beta-H2CdO2 by HSE06 hybrid DFT => calculated band gap Eg 3.3 eV; vs experimental value: H2CdO2 (P-3m1): band gap = 4.45 eV (nanostructure, 40 nm, optical absorption)
Sc2InN3 in Immm by PET-OMat-S (machine-learned potential) => lowest ω_opt(Γ) (< 0 if imaginary) 137.4 cm-1
PbHgSeTe in P3m1 by DFT (PBE) (remark: without LO-TO splitting) => highest optical phonon frequency at Γ 137 cm-1
ordered Ga0.5Al0.5P in P3m1, -1.5% uniaxial strain along [0001] by DFT-LDA => a 3.833 Å, unit-cell parameter c 6.201 Å, crystal density 3.339 g cm⁻³, mean nearest-neighbour (NN) spacing 2.335 Å, smallest first-neighbour distance of phosphorus 2.329 Å, longest P–neighbour distance in the first coordination sphere 2.346 Å
Y2RhZn in P4/mmm, +3% biaxial strain in the (001) plane, other dimensions held by DFT (PBEsol) (remark: doubtful) => average vF 4.373 10⁵ m/s
Sb7As in R3m by MACE-MPA-0 (machine-learned potential) => lowest ω_opt(Γ) (< 0 if imaginary) 45.82 cm-1
marcasite-type ruthenium diantimonide by PET-MAD-S 1.6 (machine-learned potential) => Hill shear modulus 83.51 GPa, E_VRH 202.4 GPa, Poisson's ratio from the Hill-averaged bulk and shear moduli 0.212, polycrystalline longitudinal sound velocity 5.083 km/s, isotropic aggregate VS 3.072 km/s, Debye temperature ΘD from the average sound velocity 363.3 K; vs experimental value: Debye temperature = 359 K (single crystal, calorimetric, specific heat)
PtPd2Ni3Si3 in Amm2 by DFT (PBE) => volume 13 A^3/atom
NiSiN2 in P3m1, +4.5% shear strain between [11-20] and [0001] by DFT (PBEsol) => mean nearest-neighbour (NN) spacing 1.777 Å, smallest first-neighbour distance of silicon 1.734 Å, longest Si–neighbour distance in the first coordination sphere 1.788 Å
Zr2VRu3Si3 in Amm2, +1.8% shear strain between [100] and [010] by DFT (PBE) => mean nearest-neighbour (NN) spacing 2.520 Å, smallest first-neighbour distance of vanadium 2.554 Å, longest V–neighbour distance in the first coordination sphere 3.046 Å
rubidium hexafluoroarsenate(V) in R-3 by DFT (PBE) => volume 17 A^3/atom
AgMgAuSn in F-43m, at 4.5 GPa by DFT (PBE) => volume 19 A^3/atom
LaGaTe3 in P3m1 by MACE-MPA-0+D3(BJ) (machine-learned potential) (remark: doubtful: it relaxed to a cell whose proportions differ from the given one's by over 8%) => single-crystal elastic constant C44 15.18 GPa, Poisson's ratio from the Hill-averaged bulk and shear moduli 0.393
cesium hexafluorostannate(IV) in Fm-3m by PET-MAD-S 1.6+D3(BJ) (machine-learned potential) (remark: without LO-TO splitting) => highest optical phonon frequency at Γ 552 cm-1
L12 MnPt3 in Pm-3m by DFT (PBEsol) => DOS near EF (about ±0.2 eV) 0.839 states/eV per atom, average vF 3.793 10⁵ m/s, degree of spin polarisation around EF 30.49 %, largest local spin magnetic moment μ_spin 3.597 Bohr magnetons; vs experimental value: ordered moment = 3.6 μB (Cu3Au type, for Mn, 77 K, neutron diffraction and magnetization)
sodium tetrafluoroaurate(III) in I4/mcm by PW91 => calculated minimum vertical band gap 2.055 eV
Fe4Co3Ni in Pmm2, +1% biaxial strain in the (010) plane by EAM (force field) => ΔE vs. the undeformed cell 2.081 meV atom⁻¹, mean in-plane normal stress in the tension-positive convention 2.859 GPa
ScAlN2 in P4/mmm by DFT (PBE) => ΔEf -1.4 eV per atom
ordered ZnSe0.5Te0.5 in P3m1, +1.5% biaxial strain in the (11-20) plane by DFT (PBE) => ΔE vs. the undeformed cell 3.121 meV atom⁻¹, mean in-plane normal stress in the tension-positive convention 1.352 GPa
Zn3InAlO6 in R3m, -0.5% biaxial strain in the (0001) plane by DFT-LDA => volume 11 A^3/atom
dilithium oxide in Fm-3m, +2% biaxial strain in the (111) plane by PET-MAD-S 1.6 (machine-learned potential) (remark: without LO-TO splitting) => highest optical phonon frequency at Γ 551 cm-1; vs experimental value: unstrained Li2O (antifluorite, Fm-3m): highest zone-centre phonon = 520 cm⁻¹ (powder, Raman spectroscopy)
Ag3In in P-3m1 by WC (remark: doubtful) => DOS near EF (about ±0.2 eV) 0.270 states/eV per atom, average vF 11.71 10⁵ m/s
Ba8As4OH2 in I4/mmm by HSE06+D3(BJ) => calculated minimum vertical band gap 1.201 eV
SnSSe, 2D form by PET-OMat-S (machine-learned potential) => average two-dimensional elastic modulus E2D 56.74 N/m